Calculated properties

Q: What does evGW0@PBEsol give for K6OTe2 in Fm-3m, cubic?
A: The theoretical E_g (direct) is 2.664 eV.

Task: estimate the OFR2 result for PdAuSn in I4mm, tetragonal (remark: doubtful).
Answer: average v_F 9.354 10⁵ m/s

Q: What does HSE06 give for stannite-type copper zinc tin selenide (uniaxial [110] strain of -0.8%)?
A: The theoretical E_g (direct) is 0.702 eV, the strain-induced change in total energy is 0.394 meV/atom and the tension-positive uniaxial stress is -0.660 GPa.
Experimentally, unstrained Cu2ZnSnSe4 (tetragonal (kesterite or stannite), I-4) has a band gap of 0.95 eV (300 K, spectroscopic ellipsometry).

Task: estimate the PBEsol result for InAl3N3Sb in Pm, monoclinic.
Answer: average DOS within approximately ±0.2 eV of the Fermi level 0.191 states/eV per atom

Task: estimate the rVV10 result for Hf2SnS3Se3 in P3m1 (-3% biaxial strain in the (0001) plane).
Answer: mean atomic volume 23.5 Å³ per atom

Task: estimate the HSE06 result for Ba2SrLaO4 in C2/m, monoclinic.
Answer: average DOS within approximately ±0.4 eV of the Fermi level 0.208 states/eV per atom, max. Γ phonon freq. (computed cell) 374.8 cm-1 and enthalpy of mixing ΔH_mix from the C2/m end members Ba3LaO4 and Sr3LaO4 -9.967 meV/atom

Q: What does MS-B86bl give for Mg2ScPd2 in C2/m, monoclinic (uniaxial [001] strain of +1.6%)?
A: The mean atomic volume is 17.9 Å³ per atom.

Task: estimate the r²SCAN+rVV10 result for germanium(II) selenide in P3m1, trigonal (remark: doubtful: it relaxed to a cell whose proportions differ from the given one's by over 8%; without LO-TO splitting).
Answer: highest-frequency Γ mode without LO–TO splitting 267 cm-1
Experimentally, GeSe (gamma, hexagonal layered, P63mc) has a highest zone-centre phonon of 269 cm⁻¹ (Raman spectroscopy).

Q: What does HSE06 give for HfNiRhIn in F-43m, cubic?
A: The average DOS within approximately ±0.2 eV of the Fermi level is 0.507 states/eV per atom and the average v_F is 5.496 10⁵ m/s.

Q: What does PBEsol give for Ga4PAs3 in P-4m2?
A: The incompressibility is 73 GPa.

Q: What does r²SCAN+D3(BJ) give for AsTe2 in C2/m, monoclinic (fixed SbTe2 cell)?
A: The theoretical E_g (direct) is 0.219 eV.

Q: What does HSE06 give for Cu5Ge in R32, rhombohedral (under biaxial strain of +2.4% in the (0001) plane)?
A: The lowest zone-center optical phonon frequency (negative if imaginary) is 99.26 cm-1.

Task: estimate the r²SCAN+rVV10 result for PtSnTe3S in P3m1.
Answer: mean atomic volume 26.3 Å³ per atom

Q: What does BEEF-vdW give for SrPdH2 in R-3m, rhombohedral?
A: The incompressibility is 33 GPa.

Q: What does HSE06 give for Y2PdSn3 in Cm?
A: The average DOS within approximately ±0.2 eV of the Fermi level is 0.462 states/eV per atom.

Q: What does HSE06 give for NiPtBr6 in R-3, rhombohedral (remark: not the ground state)?
A: The mean atomic volume is 25.2 Å³ per atom.

Task: estimate the WC result for BaNiS3 in P6_3/mmc, hexagonal.
Answer: average DOS within approximately ±0.2 eV of the Fermi level 0.340 states/eV per atom

Q: What does SevenNet-0 (machine-learned potential) give for InGa3SbAs3 in Amm2, orthorhombic?
A: The Voigt–Reuss–Hill shear modulus is 20.06 GPa, the VRH Young's modulus is 52.78 GPa, the VRH Poisson's ratio is 0.316, the Vickers hardness (empirical model) is 3.029 GPa, the polycrystalline longitudinal sound velocity is 3.782 km/s and the speed of sound (shear waves, polycrystal) is 1.963 km/s.

Q: What does DD-r²SCANH give for H3F2 in P1, triclinic (P = 6 GPa)?
A: The theoretical E_g is 14.78 eV.

Task: estimate the LDA result for V7Ru in Im-3m, cubic.
Answer: mean atomic volume 12.5 Å³ per atom

Task: estimate the HISS result for Ba2Hg3Ga in Pmm2 (on the lattice of Ba2Ag3Ga) (remark: doubtful).
Answer: average DOS within approximately ±0.2 eV of the Fermi level 0.615 states/eV per atom

Task: estimate the HSE06 result for diamond (carbon) (uniaxial [111] strain of +1.2%).
Answer: theoretical E_g (direct) 6.699 eV
Experimentally, unstrained C (Fd-3m) has a smallest direct gap of 7.3 eV (ultraviolet reflectance with Kramers-Kronig analysis).

Task: estimate the PBEsol result for TaRuAs in F-43m, cubic (remark: doubtful).
Answer: average electron effective mass 0.25 m_e

Task: estimate the HISS result for K4Na2PAs in P-6m2, hexagonal (fixed K4Na2PSb cell).
Answer: theoretical E_g (direct) 0.914 eV

Task: estimate the PBEsol result for TaVB4 in P6/mmm (2 + 2 superlattice).
Answer: phonon-limited in-plane resistivity ρ_ab at 300 K 9.300 μΩ·cm, phonon-limited resistivity along the c axis at 300 K 12.58 μΩ·cm, λ_ep 0.466 and electron MFP at 300 K 7.678 nm

Q: What does LDA give for InAl3P3Sb in Pmm2, orthorhombic?
A: The hole effective mass (harmonic mean over directions) is 0.252 m_e.

Q: What does GFN1-xTB (tight binding) give for B2NP in P3m1, trigonal (P = 4 GPa)?
A: The theoretical E_g (direct) is 1.327 eV.

Q: What does r²SCAN+rVV10 give for germanium(II) telluride in Pmn2_1, orthorhombic?
A: The mean atomic volume is 27.1 Å³ per atom.
When GeTe (Fm-3m) is measured, the volume is 27.16 Å³/atom (diffraction).

Task: estimate the PBEsol result for ScYSe3 in P2_1/m, monoclinic.
Answer: mean atomic volume 25.7 Å³ per atom

Task: estimate the PBEsol result for CdHgZn3Te5 in Imm2.
Answer: average electron effective mass 0.05 m_e

Q: What does HSE06 give for Co4AlInGaGe in Pmm2, orthorhombic (remark: doubtful)?
A: The E_form is -0.07 eV per atom.

Q: What does r²SCAN give for half-Heusler HfIrBi (remark: without LO-TO splitting)?
A: The highest-frequency Γ mode without LO–TO splitting is 158 cm-1.